{"formula": "alpha-MnS", "sg": "Fm-3m", "case": "-1.2% biaxial strain in the (001) plane", "xc": "MACE-MPA-0 (machine-learned potential)", "remark": "not the ground state", "volume [Å³/atom]": 16.5, "measured": "unstrained MnS (Fm-3m): volume 17.82 Å³/atom (diffraction)"}
{"formula": "Pb3HfTi2Se9", "sg": "Cmmm", "xc": "SevenNet-l3i5 (machine-learned potential)", "volume [Å³/atom]": 27.0}
{"formula": "WZ InP", "case": "uniaxial strain ε = +2% along [0001]", "xc": "r²SCAN", "volume [Å³/atom]": 26.1, "measured": "unstrained InP (F-43m): volume 25.27 Å³/atom (diffraction)"}
{"formula": "InGa3O6", "sg": "Cm", "case": "+2% biaxial strain in the (010) plane", "xc": "GFN1-xTB (tight binding)", "volume [Å³/atom]": 12.2}
{"formula": "tetragonal PbS5Sn4", "sg": "I4/mmm", "xc": "SevenNet-l3i5 (machine-learned potential)", "volume [Å³/atom]": 25.4}
{"formula": "dyscrasite (Ag3Sb)", "sg": "Pmm2", "case": "uniaxial strain ε = +1% along [001]", "xc": "optB88-vdW", "volume [Å³/atom]": 20.8, "measured": "unstrained Ag3Sb (Pmm2): volume 18.93 Å³/atom (diffraction)"}
{"formula": "monoclinic BGaN4Y2", "sg": "Cm", "xc": "PET-OMat-S (machine-learned potential)", "volume [Å³/atom]": 16.3}
{"formula": "hexagonal SeZn", "xc": "PBEsol", "volume [Å³/atom]": 22.5, "measured": "volume 22.39 Å³/atom (diffraction)"}